Computed values

* TaNb4VN6 [P-6], -1% uniaxial strain along [1-100]: CHGNet 0.3.0 (machine-learned potential) volume 11 Å³ per atom
* iron [Fm-3m, cubic]: PBEsol (remark: doubtful) volume 10 Å³ per atom [observed: Fe (Im-3m): volume = 11.76 Å³/atom (298 K, diffraction)]
* Ge4SnSiN8 [R3m, rhombohedral], biaxially strained by -1% in the (0001) plane: PBEsol volume 10 Å³ per atom
* Ge3Si3N8 [R3], -1.5% biaxial strain in the (0001) plane: PBEsol volume 10 Å³ per atom